First-principles data

HSE06@PBE run on Hf2SnPtS8 (space group P2/m, #10), uniaxial strain ε = -2.4% along [100] finished: calculated band-gap energy = 1.47 eV
HSE run on rorisite (CaFCl) (space group P4/nmm) finished: calculated band-gap energy = 7.25 eV
RPBE run on YInAlGaO6 (space group R3), +1% biaxial strain in the (0001) plane finished: calculated band-gap energy = 2.81 eV
HSE06@PBE run on NaLiTaNbO6 (space group R3), +2.4% uniaxial strain along [0001] finished: calculated band-gap energy = 6.22 eV
GGA-PBEsol run on V3RuCN3 (space group P3m1) finished: calculated band-gap energy = 0.00 eV
HSE06@PBE run on GaAlAsSb (space group P3m1, #156), 1 GPa finished: calculated band-gap energy = 0.92 eV
GGA-PBE run on nickel monosilicide (space group Pmmn, #59), uniaxially strained by +1.5% along [010], zero transverse strain finished: calculated band-gap energy = 0.00 eV; vs experiment: unstrained NiSi (Pnma): band gap = 0 eV (a metal, no gap)
GGA-PBEsol run on HfVTi2O8 (space group Cmm2, #35), (100) in-plane biaxial strain of -0.5% finished: calculated band-gap energy = 0.00 eV
LDA run on Si5C3Ge2 (space group I-4m2, #119), uniaxial strain ε = +2.4% along [001] finished: calculated band-gap energy = 0.00 eV
revPBE run on palladium (space group Fm-3m, #225), (110) in-plane biaxial strain of -1% finished: calculated band-gap energy = 0.00 eV; vs experiment: unstrained Pd (Fm-3m): band gap = 0 eV (a metal, no gap)
GFN1-xTB (tight binding) run on InB3N4 (space group R3m, #160), 3 GPa (remark: doubtful: it relaxed to a cell whose proportions differ from the given one's by over 8%) finished: calculated band-gap energy = 0.00 eV
HSE06@PBE run on K5AgS3 (space group P-62m, #189), (0001) in-plane biaxial strain of +1.5% finished: calculated band-gap energy = 2.07 eV
GGA-PBE run on STO (space group P4mm, #99) finished: calculated band-gap energy = 1.95 eV; vs experiment: SrTiO3 (perovskite): band gap = 3.2 eV (approximate value)
HSE06@PBE run on KCaCO3F (space group P-6m2), +1% biaxial strain in the (0001) plane finished: calculated band-gap energy = 6.16 eV
HSE06@PBE run on B3 silver(I) chloride, uniaxial strain ε = +2% along [110] finished: calculated band-gap energy = 2.71 eV; vs experiment: unstrained AgCl (Fm-3m): band gap = 3.2 eV (298 K)
revPBE run on LiAs (space group P4/mmm) finished: calculated band-gap energy = 0.00 eV